Computed values

## lead hafnium oxide (Ima2, No. 46), shear strain of +4.5% between the [001] and [010] directions
DFT (PBEsol) results
theoretical smallest valence-to-conduction band gap at the same k-point: 2.284 eV
experiment: unstrained PbHfO3 (perovskite, Pbam): band gap 3.4 eV (optical measurement)

## AlB4N5 (I-4, No. 82), uniaxial strain ε = -3% along [001]
DD-r²SCANH results
theoretical smallest valence-to-conduction band gap at the same k-point: 7.307 eV

## C20H17N3O3 (P1, No. 1), at 0.5 GPa
r²SCAN+D3(BJ) results
theoretical smallest valence-to-conduction band gap at the same k-point: 3.268 eV

## ScZrTaO6 (P42nm, No. 102), shear strain of +2.25% between the [001] and [110] directions
DD-RSH-CAM results
theoretical smallest valence-to-conduction band gap at the same k-point: 5.982 eV

## Cs2GeCl5Br (I4mm, No. 107)
hybrid DFT (HSE06) results
theoretical smallest valence-to-conduction band gap at the same k-point: 3.277 eV

## In2F3 (C2/m, No. 12)
DSH results
theoretical smallest valence-to-conduction band gap at the same k-point: 3.264 eV
median energy of optical excitations: 5.851 eV

## Cs2GeCl3Br (I4mm, No. 107)
evGW0@r²SCAN results
theoretical smallest valence-to-conduction band gap at the same k-point: 3.017 eV

## TiP2O6F2 (P-3, No. 147), at 0.5 GPa
HSE06+D3 results
theoretical smallest valence-to-conduction band gap at the same k-point: 4.615 eV

## Zr3TiSe8 (P-43m, No. 215)
DFT (r2SCAN) results
theoretical smallest valence-to-conduction band gap at the same k-point: 0.545 eV

## CsK2Ag3C6 (C2/m, No. 12)
GW (G0W0@HSE06) results
theoretical smallest valence-to-conduction band gap at the same k-point: 4.966 eV

## C14H24Pb2 (C2/m, No. 12)
r²SCAN+D3(BJ) results
theoretical smallest valence-to-conduction band gap at the same k-point: 4.556 eV

## chalcopyrite silver aluminum disulfide, +2% (100) biaxial strain
BEEF-vdW results
theoretical smallest valence-to-conduction band gap at the same k-point: 2.045 eV
experiment: AgAlS2 (I-42d): band gap 3.19 eV (the energy of the direct band-edge exciton, at 300 K, by thermoreflectance spectroscopy, on a single crystal)